First-principles data

When rock-salt aluminum arsenide is calculated with r2SCAN meta-GGA, the cell volume per atom is 18.2 Å^3/atom. In the lab, AlAs (F-43m) shows a volume of 22.67 Å³/atom (diffraction). We ran DFT (PBEsol) on GaSeS (Pmna, No. 53) (remark: doubtful: it relaxed to a cell whose proportions differ from the given one's by over 8%; without LO-TO splitting) and found that its highest phonon wavenumber at q = 0 (without LO–TO splitting) is 396 cm-1. We ran evGW@r²SCAN on Na<sub>2</sub>ScGaS<sub>4</sub> (I-4, No. 82) and found that its computed E<sub>g</sub> (direct) is 5.937 eV. When Ga<sub>2</sub>AlP<sub>2</sub>Sb (I-4m2, No. 119) (under 4.5 GPa) is calculated with SCAN, the computed E<sub>g</sub> (direct) is 0.823 eV. We ran vdW-DF-cx on ZrIBr<sub>2</sub> (Ama2, No. 40) and found that its DOS near E<sub>F</sub> (about ±0.4 eV) is 0.593 states/eV per atom. When CdHg<sub>2</sub>In<sub>3</sub>Sb<sub>3</sub>Te<sub>3</sub> (Cm, No. 8) is calculated with DFT (PBEsol), the compression modulus is 42 GPa. When ZnHgSi2O6 (R3) is calculated with r2SCAN meta-GGA, the density is 7.709 g/cm³, the average distance from each atom to its closest neighbor is 1.868 Å, the a-axis lattice constant is 4.989 Å, the lattice constant c is 12.53 Å and the average distance from the Si site to its 6 nearest neighbors is 1.825 Å. When Co3NiMn4 (Im-3m) is calculated with DFT (PBEsol), the compression modulus is 201 GPa. When SrInP (P3m1, No. 156) is calculated with DFT (PBEsol), the compression modulus is 42 GPa. We ran BEEF-vdW on SrPt2Au3 (P6/mmm) and found that its DOS near E<sub>F</sub> (about ±0.2 eV) is 0.350 states/eV per atom, its arithmetic mean of the Voigt and Reuss shear moduli is 37.59 GPa, its modulus of elasticity (Hill average) is 100.2 GPa, its C11 is 133.3 GPa, its C12 is 72.23 GPa and its C13 is 75.89 GPa. When KMgBiBr<sub>6</sub> (P312, No. 149) is calculated with DFT (PBEsol) (remark: doubtful), the directionally averaged hole effective mass (harmonic mean) is 5.806 m_0. We ran HSE06 hybrid DFT on Ba4Se3Te (Pmmm) and found that its a-axis lattice constant is 4.757 Å, its lattice parameter b is 6.758 Å, its lattice constant c is 9.542 Å, its density is 4.947 g/cm³, its average distance from each atom to its closest neighbor is 3.332 Å and its Se–neighbour distance averaged over the 6 closest atoms is 3.354 Å.